First-principles data

According to evGW@r2SCAN, CaAu2SiSTe3 (Cm) has a calculated smallest direct gap of 1.502 eV.
At the MN15 level, In4Sn2TeS (I-4) (on the lattice of Ga4Sn2TeS) shows a calculated smallest direct gap of 2.153 eV.
At the TASK level, Al2Se5 (I4/m) ((001) plane strained biaxially by -1%) shows a calculated smallest direct gap of 2.512 eV.
According to GAM, HgGa4P4Se (R3m) has a calculated smallest direct gap of 0.675 eV.
According to DD-RSH-CAM, 2H-SiC (P63mc) (-4.5% uniaxial strain along [0001]) has a calculated smallest direct gap of 4.948 eV. Experimentally, unstrained SiC (3C, F-43m) has a smallest direct gap of 6.0 eV (298 K).
According to GW (G0W0@PBE), BiSBr (P2_1/m) ((100) plane strained biaxially by -1.6%) has a calculated smallest direct gap of 2.701 eV. Measurements on BiSBr (Pnma) find a smallest direct gap of 1.97 eV (nanostructure, diffuse reflectance).
At the PBE0 level, SnSeS4 (P2/m) (at 4 GPa) shows a calculated smallest direct gap of 2.713 eV.
According to DD-RSH-CAM, InSbO4 (I4_1/amd) (using the InPO4 cell parameters) has a calculated smallest direct gap of 4.932 eV.
According to DFT-LDA, GeSe (R-3m) (using the GeTe cell parameters) has a calculated smallest direct gap of 0.172 eV. When unstrained GeSe (Pnma) is measured, the smallest direct gap is 1.15 eV (single crystal, room-temperature absorption).
At the WC level, BeCdO2 (I-42d) (-1% uniaxial strain parallel to [100]) shows a calculated smallest direct gap of 1.439 eV.
According to HSE06+D3, Sb2Se2Te (R-3m) (shear strain of +4.5% between the [11-20] and [0001] directions) has a calculated smallest direct gap of 0.829 eV, an energy relative to the unstrained cell of 2.138 meV/atom and a shear stress of 0.568 GPa.
According to CAM-B3LYP, CaNbOsGa (F-43m) has a calculated smallest direct gap of 3.864 eV.